Simulation summary

We ran DFT-PBEsol on a neutral vacant Ga site in gallium(III) arsenide (54-atom supercell) and found that its mean outward shift of the defect site's first shell of neighbours is -0.262 Å and its largest shift of a host atom is 0.262 Å.
When trigonal GaBP2 [P3m1, #156] is calculated with RPBE, the theoretical smallest direct gap is 1.053 eV.
When monoclinic TiNbAl6 [C2/m, #12] is calculated with DFT-PBEsol, the lattice constant a is 9.392 Å, the lattice constant b is 3.816 Å and the lattice constant c is 7.639 Å.
When orthorhombic TiGeO4 [Cmmm, #65] is calculated with DFT (r2SCAN), the lattice constant a is 6.389 Å, the lattice constant b is 6.426 Å and the lattice constant c is 2.902 Å.
We ran WC on the (110) face of silicon (5.8-Å-thick slab passivated with hydrogen) and found that its electron affinity is 3.45 eV.
We ran r2SCAN+SOC on the (010) face of orthorhombic TiMo [Cmmm, #65] (11.7 Å thick film) and found that its theoretical band gap is 0.00 eV.
We ran SevenNet-l3i5 (machine-learned potential) on a neutral vacant W site in hexagonal TaW2MoS8 [P-6m2, #187] (36-atom supercell, referenced to the pure elements) (remark: doubtful: it includes the strain energy of another functional's geometry) and found that its formation energy is 4.10 eV.
We ran DFT (r2SCAN) on B replacing C (site 1 of 2) in orthorhombic Si4C3Ge [Amm2, #38] (doped with 16.7% boron) and found that its lattice constant a is 3.202 Å, its lattice constant b is 6.693 Å, its lattice constant c is 9.638 Å, its mean distance from the doped site to its 4 nearest neighbours is 1.990 Å and its change in volume per atom is 2.429 %.
When orthorhombic AuGa [Pnma, #62] is calculated with PET-MAD-S 1.6 (machine-learned potential), the volume is 17.8 Å³ per atom. Experiment gives AuGa (Pnma) a volume of 17.14 Å³/atom (diffraction).
When WZ aluminum arsenide is calculated with DFT-PBE, the theoretical smallest direct gap is 1.696 eV. Experiment gives AlAs (zincblende, F-43m) a smallest direct gap of 3.03 eV (300 K, excitonic gap, high impurity content, photoluminescence).
We ran WC on a neutral vacant O site (site 2 of 4) in monoclinic Na2MgSiO4 [Pc, #7] (32-atom supercell) and found that its theoretical widest gap near the Fermi level is 2.676 eV and its theoretical gap between filled and empty levels is 2.676 eV.
We ran DFT-PBEsol on a neutral Ge vacancy in ilmenite-type MnGeO3 [R-3] (40-atom cell, from the pure elements) and found that its formation energy is 2.00 eV.